Simulation summary

- cubic AsLi2Na (space group #225): PBEsol, at 300 K with vibrations V(300 K) from PBEsol including phonons 16.82 Å³ per atom
- rhombohedral GaO4YZn (space group #160): HSE theoretical band gap 4.1 eV
- cubic Br3Tl (space group #214): r²SCAN cell volume per atom 46 Å³ per atom
- NaCuS (space group P4/nmm): r²SCAN net spin moment 0.0 μB per atom
- orthorhombic CrMn3S4 (space group #31): r²SCAN theoretical band gap 0.3 eV
- NaBrF4 (space group I4/mcm): GGA-PBE B0 25 GPa
- CaZn2N2 (space group P-3m1): evGW0 theoretical band gap 2.0 eV; vs observed: band gap 1.92 eV (trigonal, isostructural to CaMg2N2, ceramic, 300 K, photoluminescence)
- trigonal Br6Li2Te (space group #162): r2SCAN+rVV10 cell volume per atom 27 Å³ per atom